Computed values

Formula; Symmetry; Case; Method; Remark; Highest Γ-point phonon frequency [cm⁻¹]; expt.
Br5Mg4P; P-62m, No. 189; at the lattice parameters of Mg4PCl5; PBE; without LO-TO splitting; 421; -
As3B2In3P2; R3m, No. 160; -; MACE-MPA-0 (machine-learned potential); without LO-TO splitting; 562; -
AlCdFS2; P4/mmm, No. 123; -; PET-MAD-S 1.6 (machine-learned potential); without LO-TO splitting; 626; -
LuTe3; -; free-standing 2D crystal; PBEsol; without LO-TO splitting; 168; -
GaNbO4; Cmmm, No. 65; -; PBEsol; without LO-TO splitting; 797; -
ordered Hg0.5Mg0.5Se0.5Te0.5; Pmm2, No. 25; -; PET-OMAD-S (machine-learned potential); without LO-TO splitting; 269; -
tiemannite (HgSe); -; at the lattice parameters of CdSe; r2SCAN; without LO-TO splitting; 124; unstrained HgSe (F-43m): highest zone-centre phonon = 133 cm⁻¹ (90 K, Raman scattering)
LaOCl; P4/nmm; on the lattice of YOCl; PBE; without LO-TO splitting; 505; -
Cd3SSeTe; P3m1, No. 156; -; PET-OMat-S (machine-learned potential); without LO-TO splitting; 253; -
FeMnNi3Pt3; P-4m2, No. 115; -; MACE-MPA-0 (machine-learned potential); without LO-TO splitting; 242; -
Ga2AlInO6; R3; -; PBE; without LO-TO splitting; 645; -
Ga3Al3N5Sb; P3m1; -; PET-OMat-S (machine-learned potential); without LO-TO splitting; 737; -
EuSb2Si; P3m1, No. 156; -; SevenNet-l3i5 (machine-learned potential); "doubtful: it relaxed to a cell whose proportions differ from the given one's by over 8%; without LO-TO splitting"; 355; -
1T-HfSe2; P-3m1, No. 164; -3% (0001) biaxial strain; PBE+D3(BJ); without LO-TO splitting; 232; -
ordered Cd0.5Hg0.25Zn0.25Se; Cm, No. 8; -; PBE; without LO-TO splitting; 194; -
FeTe; -; free-standing 2D crystal; PBEsol; without LO-TO splitting; 278; -